Computed values

* rock-salt rubidium bromide in Fm3̄m, #225, at 4.5 GPa: DFT (PBE) GH 8.44 GPa, Hill-averaged Young's modulus 23.27 GPa, elastic stiffness coefficient c11 77.14 GPa, elastic stiffness coefficient c12 9.16 GPa, elastic stiffness coefficient c44 1.48 GPa [expt.: RbBr (Fm-3m) at ambient pressure: shear modulus = 6.5 GPa (polycrystal, 298 K), Young's modulus = 17 GPa (polycrystal, 298 K), C12 = 4.8 GPa (single crystal); RbBr (rock-salt, Fm-3m) at ambient pressure: C11 = 31.7 GPa (single crystal, 300 K); RbBr (rocksalt, Fm-3m) at ambient pressure: C44 = 3.83 GPa]
* trigonal Al₃P₂As in P3m1, #156: PET-OMat-S (machine-learned potential) GH 44.13 GPa, Hill-averaged Young's modulus 111.1 GPa, elastic stiffness coefficient c11 143.6 GPa, elastic stiffness coefficient c12 47.72 GPa, elastic stiffness coefficient c13 38.39 GPa, elastic stiffness coefficient c33 153.5 GPa
* ZnTe (zinc telluride): DFT (PBEsol) GH 24.28 GPa, Hill-averaged Young's modulus 62.83 GPa, elastic stiffness coefficient c11 72.05 GPa, elastic stiffness coefficient c12 40.18 GPa, elastic stiffness coefficient c44 32.20 GPa, Hill-averaged Poisson ratio 0.294 [expt.: shear modulus = 23 GPa (polycrystal, 298 K), Young's modulus = 64 GPa (zincblende, isotropic polycrystal average), C11 = 71.5 GPa (cubic, single crystal, 298 K), C12 = 40.7 GPa (cubic), C44 = 31.15 GPa (cubic, single crystal, 298 K, constant E), Poisson's ratio = 0.3 (isotropic average of measured elastic constants)]
* antifluorite lithium sulfide: DFT-LDA GH 36.34 GPa, Hill-averaged Young's modulus 86.37 GPa, elastic stiffness coefficient c11 92.39 GPa, elastic stiffness coefficient c12 23.08 GPa, elastic stiffness coefficient c44 37.51 GPa, Hill-averaged Poisson ratio 0.188
* chalcopyrite magnesium germanium arsenide: DFT (PBEsol) GH 24.84 GPa, Hill-averaged Young's modulus 65.10 GPa, elastic stiffness coefficient c11 85.70 GPa, elastic stiffness coefficient c12 43.78 GPa, elastic stiffness coefficient c13 47.65 GPa
* LaB2C2 in P4/mbm: PET-OMAD-S (machine-learned potential) GH 106.5 GPa, Hill-averaged Young's modulus 262.1 GPa, elastic stiffness coefficient c11 399.8 GPa, elastic stiffness coefficient c12 162.9 GPa, elastic stiffness coefficient c13 66.12 GPa, elastic stiffness coefficient c33 197.4 GPa
* Zn2TeSe in P-4m2: PET-OMAD-S (machine-learned potential) GH 25.43 GPa, Hill-averaged Young's modulus 66.08 GPa, highest Γ-point phonon frequency of the simulation cell 197.2 cm^-1, excess enthalpy over a mechanical mixture of F4̄3m ZnSe and F4̄3m ZnTe 22.27 meV atom⁻¹, Hill-averaged Poisson ratio 0.299, longitudinal acoustic velocity (polycrystalline average) 3.993 km/s
* Li4H3I in Pm-3m: DFT-LDA GH 20.86 GPa, Hill-averaged Young's modulus 50.28 GPa, highest Γ-point phonon frequency of the simulation cell 621.9 cm^-1, Hill-averaged Poisson ratio 0.205, longitudinal acoustic velocity (polycrystalline average) 5.053 km/s, transverse elastic wave velocity in the polycrystal 3.076 km/s
* tetragonal ordered AlP₀.₅As₀.₅ in P4̄m2, #115: DFT (PBEsol) GH 42.70 GPa, Hill-averaged Young's modulus 108.6 GPa, elastic stiffness coefficient c11 144.9 GPa, elastic stiffness coefficient c12 33.53 GPa, elastic stiffness coefficient c13 59.99 GPa
* rock-salt titanium carbide in Fm3̄m, #225: PET-OMAD-S (machine-learned potential) GH 157.2 GPa, Hill-averaged Young's modulus 396.6 GPa, elastic stiffness coefficient c11 543.1 GPa, elastic stiffness coefficient c12 143.8 GPa, elastic stiffness coefficient c44 133.9 GPa, highest Γ-point phonon frequency of the simulation cell 593.8 cm^-1 [expt.: shear modulus = 186 GPa (face centered cubic), Young's modulus = 448 GPa (cubic), C11 = 513 GPa (halite, single crystal), C12 = 113 GPa (NaCl structure), C44 = 178 GPa (halite, single crystal)]
* hexagonal LiIr in P6̄m2, #187: PET-OMAD-S (machine-learned potential) GH 62.79 GPa, Hill-averaged Young's modulus 165.1 GPa, elastic stiffness coefficient c11 379.4 GPa, elastic stiffness coefficient c12 203.3 GPa, elastic stiffness coefficient c13 26.45 GPa, elastic stiffness coefficient c33 205.7 GPa
* cubic CsAu (cesium auride) in Pm3̄m, #221, +1% (001) biaxial strain: DFT (PBEsol) GH 8.10 GPa, Hill-averaged Young's modulus 20.54 GPa, energy difference ΔE with respect to the unstrained lattice 0.311 meV atom⁻¹, average in-plane stress (tensile positive) 0.216 GPa, Hill-averaged Poisson ratio 0.267
* Heusler HfCu₂Al: PET-OMAD-S (machine-learned potential) GH 42.52 GPa, Hill-averaged Young's modulus 115.3 GPa, elastic stiffness coefficient c11 167.5 GPa, elastic stiffness coefficient c12 116.3 GPa, elastic stiffness coefficient c44 59.74 GPa, Hill-averaged Poisson ratio 0.356
* rhombohedral LiYSe₂ in R3̄m, #166: PET-OMAD-S (machine-learned potential) GH 27.24 GPa, Hill-averaged Young's modulus 67.40 GPa, elastic stiffness coefficient c11 92.21 GPa, elastic stiffness coefficient c12 23.56 GPa, elastic stiffness coefficient c13 21.60 GPa, elastic stiffness coefficient c33 70.07 GPa
* rhombohedral ordered In₀.₅Al₀.₅N in R3m, #160: PET-OMAD-S (machine-learned potential) GH 71.84 GPa, Hill-averaged Young's modulus 187.2 GPa, elastic stiffness coefficient c11 265.8 GPa, elastic stiffness coefficient c12 101.9 GPa, elastic stiffness coefficient c13 90.06 GPa, elastic stiffness coefficient c33 335.9 GPa
* tetragonal Al₂GaP₂As in I4̄m2, #119: GFN1-xTB (tight binding) GH 35.14 GPa, Hill-averaged Young's modulus 90.00 GPa, elastic stiffness coefficient c11 123.1 GPa, elastic stiffness coefficient c12 29.51 GPa, elastic stiffness coefficient c13 52.86 GPa, elastic stiffness coefficient c33 98.37 GPa